Calculated properties

PET-OMat-S (machine-learned potential) run on Al4NAs3 (Pmm2) finished: Debye temperature derived from elastic moduli = 428.9 K
LDA run on RuCoAl2 (P4/mmm) finished: Debye temperature derived from elastic moduli = 585.1 K
PBEsol run on Ni (Fm-3m) finished: Debye temperature derived from elastic moduli = 525.2 K [experiment: Debye temperature = 477 K (compiled low-temperature limit)]
PBEsol run on magnesium (Mg) (C2/m) finished: Debye temperature derived from elastic moduli = 395.5 K [experiment: Mg (P63/mmc): Debye temperature = 406 K (calorimetric, low-temperature limit, low-temperature calorimetry)]
PBE run on B2 RuZr finished: Debye temperature derived from elastic moduli = 379.8 K
PBE run on SnHfSi2O8 (I-4m2) finished: Debye temperature derived from elastic moduli = 589.6 K
PBEsol run on VTaC2 (P4/mmm) finished: Debye temperature derived from elastic moduli = 708.5 K
PBEsol run on TiWO4 (Imm2) finished: Debye temperature derived from elastic moduli = 334.3 K
PBE run on Sr6GaN5 (P63/mcm) finished: Debye temperature derived from elastic moduli = 303.6 K
PBEsol run on AlIn2P3 (P3m1) finished: Debye temperature derived from elastic moduli = 342.2 K
PBEsol run on δ′-NbN (P63/mmc), started as P63/mmc finished: Debye temperature derived from elastic moduli = 750.5 K [experiment: NbN (hexagonal epsilon-NbN, P63/mmc): Debye temperature = 738 K (ceramic, 300 K, from elastic constants, ultrasonic interferometry)]
PBEsol run on hcp Al (P63/mmc) finished: Debye temperature derived from elastic moduli = 376.6 K [experiment: Al (phase not stated): Debye temperature = 390 K (100 to 300 K, calorimetric, chosen to fit specific heat at 100-300 K)]
PBEsol run on TiH2 (I4/mmm), on the lattice of ZrH2 finished: Debye temperature derived from elastic moduli = 503.1 K
PET-MAD-S 1.6 (machine-learned potential) run on ordered Sn0.125Si0.875C (Pm) finished: Debye temperature derived from elastic moduli = 948.0 K
PBE run on InGa3Sb4 (Pm) (remark: doubtful) finished: Debye temperature derived from elastic moduli = 222.5 K
PBEsol run on SiZrCN (P4/mmm) finished: Debye temperature derived from elastic moduli = 791.9 K
r2SCAN run on 4H-silicon (P63/mmc) finished: Debye temperature derived from elastic moduli = 657.4 K [experiment: Si (phase not stated): Debye temperature = 645 K (low-temperature value)]
PBEsol run on TaYC2 (R-3m) finished: Debye temperature derived from elastic moduli = 580.0 K
PET-MAD-S 1.6 (machine-learned potential) run on ordered Ga0.6In0.4Sb (Imm2) finished: Debye temperature derived from elastic moduli = 222.8 K
LDA run on ordered CdS0.5Te0.5 (R-3m) finished: Debye temperature derived from elastic moduli = 239.4 K
PBEsol run on FeB-type zirconium monosilicide finished: Debye temperature derived from elastic moduli = 532.0 K
PBEsol run on ordered InP0.25As0.75 (Pm) (remark: doubtful) finished: Debye temperature derived from elastic moduli = 239.2 K
optB88-vdW run on AlBP2 (R3m) finished: Debye temperature derived from elastic moduli = 687.3 K
PBEsol run on ordered Mg0.5Hg0.5S (P-4m2), on the lattice of CdHgS2 finished: Debye temperature derived from elastic moduli = 223.1 K